LaRu3Si2 (space group P6/mmm); DFT-PBEsol; cell parameter a 5.623 Å; unit-cell parameter c 3.590 Å; mass density 8.417 g/cm^3; average nearest-neighbor distance ⟨dNN⟩ 2.558 Å [measured: a = 5.676, c = 3.558 Å (powder XRD at room temperature)]
monoclinic Li2TaNbO6 (space group Cm); DFT-PBE; cell parameter a 5.722 Å; unit-cell edge length b 5.553 Å; unit-cell parameter c 7.960 Å; mass density 5.043 g/cm^3; average nearest-neighbor distance ⟨dNN⟩ 1.912 Å; conventional-cell β 92.28 degrees
tetragonal PbTi2SnO6 (space group P4/mmm), at p = 9 GPa; DFT-PBEsol; cell parameter a 3.852 Å; unit-cell parameter c 7.703 Å; mass density 7.521 g/cm^3; average nearest-neighbor distance ⟨dNN⟩ 2.082 Å; distance from tin to the closest atom in its first coordination shell 2.709 Å; maximum distance from Sn to its first-shell neighbors 2.724 Å
Pt3PdGeSi3 (space group Pm), +2% uniaxial strain along [100]; DFT (LDA); cell parameter a 5.682 Å; unit-cell edge length b 3.541 Å; unit-cell parameter c 5.947 Å; mass density 11.78 g/cm^3; average nearest-neighbor distance ⟨dNN⟩ 2.430 Å; distance from platinum to the closest atom in its first coordination shell 2.406 Å
trigonal RuCoNiSi6 (space group P3m1), +1% uniaxial strain parallel to [11-20]; DFT-PBE; cell parameter a 3.855 Å; unit-cell parameter c 9.585 Å; mass density 5.173 g/cm^3; average nearest-neighbor distance ⟨dNN⟩ 2.337 Å; distance from ruthenium to the closest atom in its first coordination shell 2.398 Å; maximum distance from Ru to its first-shell neighbors 2.511 Å
halite (NaCl), at p = 2 GPa; DFT-r2SCAN; cell parameter a 5.470 Å; mass density 2.371 g/cm^3; average nearest-neighbor distance ⟨dNN⟩ 2.735 Å; distance from sodium to the closest atom in its first coordination shell 2.735 Å; maximum distance from Na to its first-shell neighbors 2.735 Å; relative volume variation -6.089 % [measured: NaCl (cubic, Fm-3m) at ambient pressure: a = 5.64 Å; NaCl (halite, Fm-3m) at ambient pressure: density = 2.16 g/cm³ (298 K)]
Pb3CdTe4 (space group Imma); DFT-r2SCAN; cell parameter a 6.467 Å; unit-cell edge length b 6.477 Å; unit-cell parameter c 25.45 Å; mass density 7.752 g/cm^3; average nearest-neighbor distance ⟨dNN⟩ 3.098 Å
Ta3AlC2 MAX phase, -1.5% uniaxial strain parallel to [0001]; DFT-r2SCAN; cell parameter a 3.101 Å; unit-cell parameter c 18.92 Å; mass density 12.52 g/cm^3; average nearest-neighbor distance ⟨dNN⟩ 2.296 Å; distance from aluminum to the closest atom in its first coordination shell 2.819 Å; maximum distance from Al to its first-shell neighbors 3.101 Å [measured: unstrained Ta3AlC2 (MAX phase, P63/mmc): a = 3.09, c = 19.15 Å; unstrained Ta3AlC2 (P63/mmc): density = 12.2 g/cm³ (theoretical density from lattice parameters)]
rhombohedral Sr3CoIrO6 (space group R-3c); DFT-PBEsol; cell parameter a 9.551 Å; unit-cell parameter c 11.00 Å; mass density 6.992 g/cm^3; average nearest-neighbor distance ⟨dNN⟩ 2.147 Å [measured: a = 9.598, c = 11.138 Å (4 K, neutron powder diffraction)]
Ti4V3MoN4 (space group Pmm2); DFT-PBEsol; cell parameter a 3.927 Å; unit-cell edge length b 4.190 Å; unit-cell parameter c 8.520 Å; mass density 5.880 g/cm^3; average nearest-neighbor distance ⟨dNN⟩ 1.978 Å; distance from nitrogen to the closest atom in its first coordination shell 1.943 Å
CrVSe2Te2 (space group P-6m2), +3% biaxial strain in the (0001) plane; rev-vdW-DF2; cell parameter a 3.462 Å; unit-cell parameter c 12.92 Å; mass density 6.391 g/cm^3; average nearest-neighbor distance ⟨dNN⟩ 2.593 Å; distance from selenium to the closest atom in its first coordination shell 2.508 Å; maximum distance from Se to its first-shell neighbors 2.508 Å
trigonal La3Ga5MnO14 (space group P321); PBE+U; cell parameter a 8.288 Å; unit-cell parameter c 5.143 Å
trigonal CoCuSn2 (space group P-3m1), -1.6% equibiaxial strain in (11-20); DFT-PBEsol; cell parameter a 3.945 Å; unit-cell parameter c 4.962 Å; mass density 8.789 g/cm^3; average nearest-neighbor distance ⟨dNN⟩ 2.519 Å; distance from copper to the closest atom in its first coordination shell 2.481 Å; maximum distance from Cu to its first-shell neighbors 2.664 Å
CuAu-I Al0.5In0.5As, +2.4% equibiaxial strain in (001); DFT-PBEsol; cell parameter a 4.258 Å; unit-cell parameter c 5.715 Å; mass density 4.674 g/cm^3; average nearest-neighbor distance ⟨dNN⟩ 2.532 Å; distance from arsenic to the closest atom in its first coordination shell 2.497 Å; maximum distance from As to its first-shell neighbors 2.635 Å
Pd2Co3 (space group R-3m); DFT-PBEsol; cell parameter a 2.609 Å; unit-cell parameter c 31.28 Å; mass density 10.52 g/cm^3; average nearest-neighbor distance ⟨dNN⟩ 2.519 Å; distance from cobalt to the closest atom in its first coordination shell 2.396 Å; maximum distance from Co to its first-shell neighbors 2.634 Å
tetragonal ordered Hf0.2Zr0.8N (space group I4/m); DFT-PBE; cell parameter a 7.248 Å; unit-cell parameter c 4.586 Å; mass density 8.456 g/cm^3; average nearest-neighbor distance ⟨dNN⟩ 2.270 Å; distance from nitrogen to the closest atom in its first coordination shell 2.251 Å; maximum distance from N to its first-shell neighbors 2.322 Å